Calculated properties

[PET-OMAD-S (machine-learned potential)] trigonal Pt2Cu3 in P-3m1: average volume per atom = 15 Å3/atom
[PET-OMAD-S (machine-learned potential)] γ-MoC in P-6m2, at 10 GPa: elastic stiffness constant C44 = 232.5 GPa, Hill-averaged Poisson ratio = 0.240, longitudinal sound velocity vl (polycrystalline) = 8.617 km/s, transverse elastic wave velocity in the polycrystal = 5.038 km/s, Debye temperature derived from elastic moduli = 775.5 K [lab value: MoC (hexagonal) at ambient pressure: Poisson's ratio 0.204; MoC (phase not stated) at ambient pressure: Debye temperature 620 K]
[HSE06@PBE] CdCl2 in R-3m, +0.8% uniaxial strain along [11-20]: computed minimum direct band gap = 4.882 eV [lab value: unstrained CdCl2 (R-3m): band gap 6.4 eV (single crystal, near-normal-incidence reflectance)]
[PBEsol] tetragonal ordered Sc0.5Al0.5N in P4/nmm, (001) in-plane biaxial strain of +2.4%, no out-of-plane cell relaxation: energy difference ΔE with respect to the unstrained lattice = 16.24 meV/atom, ⟨σ∥⟩ (tension positive) = 10.51 GPa
[PBE] cubic HfNiGe in F-43m: hole effective mass (harmonic mean over directions) = 0.519 mₑ
[PBEsol] trigonal ScAl2N3 in P3m1, at the lattice parameters of GaAl2N3: effective mass of electrons = 0.97 mₑ
[PBEsol] hexagonal Li3P in P63/mmc, +1% biaxial strain in the (11-20) plane: Hill-averaged Poisson ratio = 0.159, longitudinal sound velocity vl (polycrystalline) = 7.552 km/s, transverse elastic wave velocity in the polycrystal = 4.810 km/s, Debye temperature derived from elastic moduli = 644.7 K
[PBEsol] trigonal BaSb2O6 in P-31m: shear modulus (VRH average) = 41.58 GPa, Young's modulus (Voigt–Reuss–Hill average) = 108.6 GPa, elastic stiffness constant C11 = 205.1 GPa, elastic stiffness constant C12 = 99.26 GPa, elastic stiffness constant C13 = 50.90 GPa
[PBE] trigonal MoTa2C3 in P-3m1: near-Fermi-level density of states (DOS, window half-width ≈ 0.2 eV) = 0.408 states/eV per atom
[HSE06] calcite-type ScBO3, at 1.5 GPa: computed energy band gap = 6.4 eV
[HSE06@PBE] rock salt MgS, at 15 GPa: computed minimum direct band gap = 6.304 eV
[AM05] B1 HfN: near-Fermi-level density of states (DOS, window half-width ≈ 0.2 eV) = 0.293 states/eV per atom, avg. Fermi velocity vF = 11.28 10⁵ m/s, unscreened plasma energy averaged over polarisation directions = 9.452 eV, direction-averaged ρλ = 6.504 10⁻¹⁶ Ω m² [lab value: HfN (Fm-3m): plasma energy 8.01 eV (film, 295 K, Drude-Lorentz fit to published optical spectra)]
[r2SCAN] nickeline (NiAs) in P63/mmc, at 15 GPa: computed energy band gap = 0.0 eV [lab value: NiAs (niccolite, P63/mmc) at ambient pressure: band gap 0 eV (metallic, no gap)]
[bond-order (force field)] cubic ZnTe in F-43m, at 0.5 GPa: average volume per atom = 27 Å3/atom [lab value: ZnTe (F-43m) at ambient pressure: volume 28.08 Å³/atom (diffraction)]
[r2SCAN] tetragonal NbGa3 in I4/mmm, biaxially strained by +1.5% in the (001) plane: average volume per atom = 16 Å3/atom [lab value: unstrained NbGa3 (I4/mmm): volume 15.69 Å³/atom (diffraction)]
[PBEsol] LaRu2Si2 in I4/mmm: phonon-induced electrical resistivity parallel to the basal plane at 300 K = 24.54 μΩ-cm, c-axis resistivity due to electron-phonon scattering at 300 K = 8.829 μΩ-cm, EPC constant λ = 0.246, electron mean free path (EMFP) at 300 K = 10.45 nm
[PBEsol] tetragonal ordered Sc0.75Al0.25N in I4/mmm, biaxially strained by +0.5% in the (001) plane: strain perpendicular to the (001) plane = -0.288 %
[GW (G₀W₀@PBE)] rock salt BaS, biaxially strained by -1.6% in the (110) plane: computed minimum direct band gap = 3.423 eV [lab value: unstrained BaS (NaCl structure, Fm-3m): smallest direct gap 3.94 eV (2 K, at X)]
[HSE03] rutile GeO2 in P42/mnm: computed minimum direct band gap = 3.311 eV [lab value: band gap 4.68 eV (rutile, 10 K, optical absorption)]
[B3LYP] trigonal Zr2N2S in P-3m1, at 8 GPa: computed energy band gap = 1.9 eV [lab value: Zr2N2S (P63/mmc): optical gap 2.9 eV (film, nanostructure, 99 nm, ellipsometry)]
[SevenNet-0 (machine-learned potential)] body-centered cubic Rb (remark: doubtful: the cell may not be fully relaxed): average volume per atom = 104 Å3/atom [lab value: volume 88.37 Å³/atom (77 K, diffraction)]
[r2SCAN] NiAs-type ScTe in P63/mmc, +2.4% [0001] uniaxial strain, lateral dimensions fixed: near-Fermi-level density of states (DOS, window half-width ≈ 0.2 eV) = 0.736 states/eV per atom, avg. Fermi velocity vF = 3.536 10⁵ m/s, unscreened plasma energy averaged over polarisation directions = 3.083 eV, ab-plane unscreened plasma frequency = 2.672 eV, c-axis unscreened plasma energy = 3.774 eV, direction-averaged ρλ = 19.71 10⁻¹⁶ Ω m²
[PET-OMAD-S (machine-learned potential)] rhombohedral Bi: bulk modulus = 34 GPa [lab value: bulk modulus 30 GPa]
[r2SCAN] BPSe4 in I-4: computed energy band gap = 1.3 eV
[PBEsol] C54 TiSi2 in Fddd, +1.5% uniaxial strain along [010]: electrical resistivity at 300 K = 12 μΩ-cm [lab value: unstrained TiSi2 (C54, Fddd): resistivity 15 μΩ cm (approximate)]
[PET-OMAD-S (machine-learned potential)] trigonal ScGaAlN3 in P3m1: elastic stiffness constant C44 = 120.5 GPa, Hill-averaged Poisson ratio = 0.241, longitudinal sound velocity vl (polycrystalline) = 8.840 km/s, transverse elastic wave velocity in the polycrystal = 5.165 km/s, Debye temperature derived from elastic moduli = 801.6 K
[GW (G₀W₀@PBEsol)] zinc blende GaP, biaxially strained by -2% in the (111) plane: computed minimum direct band gap = 2.864 eV [lab value: unstrained GaP (F-43m): smallest direct gap 2.89 eV]
[PBEsol] tetragonal NiIr3 in P4/mmm (remark: without LO-TO splitting): top zone-centre optical mode = 253 cm-1
[AM05] rhombohedral AlCu in R-3m: average volume per atom = 13 Å3/atom [lab value: AlCu (C2/m): volume 14.03 Å³/atom (diffraction)]
[PBEsol] cubic Zr3NbN4 in Pm-3m: near-Fermi-level density of states (DOS, window half-width ≈ 0.2 eV) = 0.397 states/eV per atom
[PBEsol] AlBPSb in P3m1, +2.4% uniaxial strain along [0001]: bulk modulus = 83 GPa
[LDA] monoclinic ordered MgTe0.5Se0.5 in Cm: average volume per atom = 29 Å3/atom